With r2SCAN meta-GGA, we obtain for B-V2O5 a pressure coefficient dω/dp of the highest optical phonon of 1.8 cm-1/GPa, a Grüneisen parameter of the highest-frequency mode of 0.22, a lowest Grüneisen parameter among modes from 50 cm-1 upward of -0.01 and a bulk modulus of elasticity of 123 GPa. As measured, V2O5 (Pmmn) has a bulk modulus of 50 GPa. With r²SCAN+U, we obtain for orthorhombic NiBaF4 (Cmc2_1, no. 36) a pressure coefficient dω/dp of the highest optical phonon of 12.3 cm-1/GPa, a Grüneisen parameter of the highest-frequency mode of 1.43, a lowest Grüneisen parameter among modes from 50 cm-1 upward of 0.11 and a bulk modulus of elasticity of 59 GPa. With r²SCAN+rVV10, we obtain for rhombohedral CrSiTe3 (R-3, no. 148) a pressure coefficient dω/dp of the highest optical phonon of 2.6 cm-1/GPa, a Grüneisen parameter of the highest-frequency mode of 0.12, a lowest Grüneisen parameter among modes from 50 cm-1 upward of 0.12 and a bulk modulus of elasticity of 25 GPa. As measured, it has a bulk modulus of 37 GPa. Calculations on Sr3Si2B6O16 (P-1) with r2SCAN meta-GGA yield a pressure coefficient dω/dp of the highest optical phonon of 5.5 cm-1/GPa, a Grüneisen parameter of the highest-frequency mode of 0.37, a lowest Grüneisen parameter among modes from 50 cm-1 upward of -0.1 and a bulk modulus of elasticity of 92 GPa. With r2SCAN meta-GGA, we obtain for tetragonal Ru2CaGe2 (I4/mmm, no. 139) a pressure coefficient dω/dp of the highest optical phonon of 2.8 cm-1/GPa, a Grüneisen parameter of the highest-frequency mode of 1.10, a lowest Grüneisen parameter among modes from 50 cm-1 upward of -0.1 and a bulk modulus of elasticity of 112 GPa. With r2SCAN meta-GGA, we obtain for pyrite-type ZnSe2 (Pa-3, no. 205) a pressure coefficient dω/dp of the highest optical phonon of 2.3 cm-1/GPa, a Grüneisen parameter of the highest-frequency mode of 0.56, a lowest Grüneisen parameter among modes from 50 cm-1 upward of 0.52 and a bulk modulus of elasticity of 66 GPa. With r²SCAN+U, we obtain for orthorhombic FeLaO3 a pressure coefficient dω/dp of the highest optical phonon of 6.6 cm-1/GPa, a Grüneisen parameter of the highest-frequency mode of 1.72, a lowest Grüneisen parameter among modes from 50 cm-1 upward of -1.8 and a bulk modulus of elasticity of 175 GPa. In experiments on it, the bulk modulus is 172 GPa (high-pressure diffraction). With r2SCAN meta-GGA, we obtain for Ba7Sn(BO3)6 (R-3) a pressure coefficient dω/dp of the highest optical phonon of 3.1 cm-1/GPa, a Grüneisen parameter of the highest-frequency mode of 0.16, a lowest Grüneisen parameter among modes from 50 cm-1 upward of -0.07 and a bulk modulus of elasticity of 66 GPa. Calculations on SrZnO2 (Pnma) with r2SCAN meta-GGA yield a pressure coefficient dω/dp of the highest optical phonon of 5.2 cm-1/GPa, a Grüneisen parameter of the highest-frequency mode of 0.83, a lowest Grüneisen parameter among modes from 50 cm-1 upward of 0.08 and a bulk modulus of elasticity of 103 GPa. With r2SCAN meta-GGA, we obtain for Ir3S8 (R-3) a pressure coefficient dω/dp of the highest optical phonon of 3.3 cm-1/GPa, a Grüneisen parameter of the highest-frequency mode of 0.94, a lowest Grüneisen parameter among modes from 50 cm-1 upward of -0.5 and a bulk modulus of elasticity of 124 GPa. Calculations on YTe2 (P4/nmm) with r²SCAN+rVV10 yield a pressure coefficient dω/dp of the highest optical phonon of 4.0 cm-1/GPa, a Grüneisen parameter of the highest-frequency mode of 1.52, a lowest Grüneisen parameter among modes from 50 cm-1 upward of 1.0 and a bulk modulus of elasticity of 65 GPa. Calculations on monoclinic SrCuSe2O6 (C2/c, no. 15) with r2SCAN meta-GGA yield a pressure coefficient dω/dp of the highest optical phonon of 3.1 cm-1/GPa, a Grüneisen parameter of the highest-frequency mode of 0.17, a lowest Grüneisen parameter among modes from 50 cm-1 upward of 0.15 and a bulk modulus of elasticity of 45 GPa.